Crystal & Space group & Case & measured & Functional & Calculated smallest direct gap [eV] \\
\hline
wurtzite aluminium nitride & - & (10$\bar{1}$0) face, 8.1 Å thin film & bulk AlN (P63mc): band gap 6.02 eV (298 K, direct) & PBE+rVV10L & 2.512 \\
ZrSSe & P$\bar{3}$m1 & isolated sheet, 2-layer stack & - & HSE06 & 2.013 \\
SiGe & Iba2 & (100) surface, 6.8 Å film, hydrogen-capped & - & GGA-PBEsol & 0.830 \\
hexagonal diamond (carbon) & - & - & C (Fd-3m): smallest direct gap 7.06 eV (extrapolated to 0 K, by spectroscopic ellipsometry, on type IIa diamond, or 7.14 eV by another analysis of the spectra) & WC & 4.955 \\
Li$_{2}$TaSbO$_{6}$ & R$\bar{3}$ & (11$\bar{2}$0) face, 5.2 Å thin film & - & HSE06@PBE & 4.206 \\
monoclinic caustic soda & - & (010) face, 5.1 Å thin film & - & GGA-PBEsol & 2.557 \\
Sb$_{2}$Se$_{2}$Te & R3m & isolated sheet, 2-layer stack & - & HSE03 & 0.537 \\
GaSe (gallium monoselenide) & P$\bar{6}$m2 & - & smallest direct gap 2.02 eV (2H epsilon layered hexagonal, 300 K, optical absorption) & rev-vdW-DF2 & 0.618 \\
MgHf$_{2}$O$_{5}$ & Cmcm & (001) face, 5.2 Å thin film & - & HSE06@PBE & 5.229 \\
Hf$_{2}$SSe$_{3}$ & Pm & isolated sheet, 2-layer stack & bulk Hf2SSe3 (alloy, P-3m1): band gap 1.35 eV (300 K, optical absorption edge) & rev-vdW-DF2 & 0.557 \\
KSbS$_{2}$ & C2/c & (001) face, 11.9 Å thin film & bulk KSbS2 (C2/c): band gap 1.67 eV (polycrystal, 300 K, database entry flagged as not calculated) & HSE06@PBE & 2.166 \\
GaAlO3 & R3c & (11-20) surface, 9.9 Å film & GaAlO3 (alloy, R-3c): band gap 6.45 eV (film, XPS energy-loss onset) & PBEsol+D3 & 2.067 \\
GeSb$_{2}$Se$_{4}$ & R3m & - & - & HSE03 & 0.422 \\
zinc-blende GaN & F-43m & - & band gap 3.27 eV (zincblende, direct) & optB86b-vdW & 1.769 \\
BN & P-6m2 & sheet, 1 layer & BN (hexagonal (layered), P63/mmc): smallest direct gap 6.42 eV (film, 300 K, photocurrent excitation spectroscopy) & HSE03 & 5.805 \\
Ge4Si3C & P3m1 & (11-20) surface, 7.6 Å film & - & GGA-PBE & 0.558 \\